rock-salt SnSe (Fm-3m) by r²SCAN+rVV10 => cell volume per atom 26.7 Å³/atom; vs experiment: volume = 27.27 Å³/atom (diffraction)
Mo, thin film exposing the (110) face, thickness of about 9 Å, with substitution of the outermost Mo by Fe by PBE => DOS near EF (about ±0.2 eV) 1.047 states/eV per atom, spin polarization near the Fermi level -19.60 %, maximum local spin moment 2.559 μ_B
Hf2S2TeSe, atomically thin sheet by r2SCAN => mean NN distance 2.619 angstrom, thickness between the outermost atoms 3.785 angstrom, cell length a 7.503 angstrom, b 12.97 angstrom, mean bond length at the Se site for 3-fold coordination 2.669 angstrom, mean bond length at the Te site for 3-fold coordination 2.875 angstrom
InAlPAs (R3m), neutral aluminum vacancy (V_{Al}), biaxially strained by -1.5% in the (0001) plane (ordered-cell indices), supercell of 28 atoms by PBEsol => theoretical widest band gap in the vicinity of the Fermi level 0.969 eV, theoretical energy gap between occupied and unoccupied states 0.000 eV
In4Se3S (Pm-3m) by PBEsol => E_f -0.43 eV per atom
CrF2 (chromium fluoride) (P21/c), (001) slab, 9.4 Å thick film by PBEsol => specific surface energy 0.89 J m-2
chalcopyrite AgAlS2 (I-42d) by PW91 => theoretical VBM–CBM gap 1.93 eV; vs experiment: band gap = 3.19 eV (single crystal, 300 K, thermoreflectance)
Rb2PtI6 (rubidium platinum iodide) (Fm-3m), neutral iodine self-interstitial (I_{i}), 36-atom simulation cell by HSE06 (remark: doubtful: the step to a band edge, which was taken from another method's bands, may not hold here) => theoretical energy gap between occupied and unoccupied states 0.000 eV
MgSiO3 (R3c), neutral silicon-on-magnesium antisite (Si_{Mg}), 40-atom simulation cell by PBE0 (remark: doubtful) => theoretical widest band gap in the vicinity of the Fermi level 4.359 eV; vs experiment: undoped MgSiO3 (enstatite, Pbca): band gap = 8.8 eV (300 K, normal-incidence specular reflectance)
hexagonal FeGe(10-10) slab (P6/mmm), 14.3 Å thick film by PBE => WF 4.39 eV
WMoO2S2 (P-6m2), neutral molybdenum vacancy (V_{Mo}), 24-atom cell, μi = μi(pure element) by PET-OMAD-S (machine-learned potential) (remark: doubtful: it includes the strain energy of another functional's geometry) => E_f 4.88 eV
Ti2CN(010) slab (Pmmn), 4.2 Å thick film by PBEsol => mean NN distance 2.055 angstrom, vertical distance between the film's topmost and bottommost nuclei 2.214 angstrom, separation of the closest pair of atoms 2.022 angstrom
Sn2SSe3 (Cm) by PET-OMat-S+D3(BJ) (machine-learned potential) => E_f -0.42 eV per atom
CdCl2 (cadmium chloride) (R-3m), atomically thin sheet, 1 ML by HSE06@PBE => theoretical VBM–CBM gap 5.24 eV; vs experiment: bulk CdCl2 (R-3m): band gap = 6.4 eV (single crystal, near-normal-incidence reflectance)
SnPtSe4 (C2/m), sheet, 1 layer by PBE+D3(BJ) => ionization potential 5.44 eV
Fe2Co3Al (P4/mmm), (110) surface, 4.0 Å film by PBE (remark: doubtful) => DOS near EF (about ±0.2 eV) 1.060 states/eV per atom, spin polarization near the Fermi level -53.91 %
NaLiNb2O6 (R3) by HSE06@PBE => theoretical widest band gap in the vicinity of the Fermi level 6.038 eV, theoretical energy gap between occupied and unoccupied states 6.038 eV
Si3Ge5 (P-43m), neutral Ge interstitial, 32-atom cell by r2SCAN => theoretical widest band gap in the vicinity of the Fermi level 0.528 eV, theoretical energy gap between occupied and unoccupied states 0.000 eV
galena (PbS) (Fm-3m), (001) slab, 12.0 Å thick film by r2SCAN => ionization potential 4.62 eV; vs experiment: PbS (Fm-3m): ionisation energy = 5 eV (photoemission threshold)
rock-salt PbTe (Fm-3m), bismuth on the tellurium site (Bi_{Te}), 1 in every 16 substituted by PBEsol (remark: doubtful) => net spin magnetic moment per cell 0.145 μ_B, maximum local spin moment 0.028 μ_B
In2Ga3AlAs5P (P1) by PBE+D3 (remark: doubtful: it includes the strain energy of another functional's geometry) => E_f -0.34 eV per atom
WMoSeTe3 (P21/m) by optB88-vdW (remark: doubtful: it includes the strain energy of another functional's geometry) => E_f -0.16 eV per atom
Li5AgCl6 (lithium silver chloride) (P-3m1) by HSE06 => theoretical widest band gap in the vicinity of the Fermi level 5.002 eV, theoretical energy gap between occupied and unoccupied states 5.002 eV
Cd2AlGa3Se8 (cadmium aluminum gallium selenide) (C2) by r2SCAN => cell volume per atom 26.1 Å³/atom
In2AsO5 (P-1) by PBE => polycrystalline shear modulus in the Voigt-Reuss-Hill approximation 38.96 GPa, E_VRH 99.42 GPa, maximum phonon frequency at Γ (simulation cell) 796.6 cm^-1, VRH Poisson's ratio 0.276, longitudinal wave speed cL in a polycrystal 4.686 km/s, transverse wave speed cT in a polycrystalline solid 2.607 km/s
α-cristobalite SiO2 (P41212) by PBE+D3(BJ) => elastic stiffness c44 67.46 GPa; vs experiment: C44 = 67.2 GPa (Brillouin scattering)
TaS2 (R-3m), sheet, 1 layer by PBE+D3(BJ) => mean NN distance 2.472 angstrom, thickness between the outermost atoms 3.088 angstrom, cell length a 3.344 angstrom
Li16Nb2N8O (R-3), neutral lithium vacancy (V_{Li}) (next to 6 Li, 3 N and 1 O), 27-atom cell, μi = μi(pure element) by SevenNet-l3i5 (machine-learned potential) => E_f 1.77 eV
CoNiTe4 (cobalt nickel telluride) (P-3m1) by PBE => lowest q = 0 optical phonon frequency ν_opt (minus sign if imaginary) 19.32 cm^-1
InAl2P3 (indium aluminum phosphide) (Imm2), neutral phosphorus vacancy (V_{P}) (next to 3 Al and 1 In), 30-atom cell, μi = μi(pure element) by revPBE (remark: doubtful: it includes the strain energy of another functional's geometry) => E_f 3.54 eV
Li2AuP (P-3m1), neutral Au-on-P antisite, under +1.2% of biaxial strain in the (0001) plane (on the ordered crystal's own axes), 72-atom cell by PBEsol => DOS near EF (about ±0.4 eV) 0.122 states/eV per atom
LiRuGa2 intermetallic, thin film exposing the (110) face, thickness of about 11 Å, with substitution of the outermost Ga by Si by PBE => mean NN distance 2.533 angstrom, thickness between the outermost atoms 9.146 angstrom, shortest interatomic distance between a substituted site and the remainder of the film 2.434 angstrom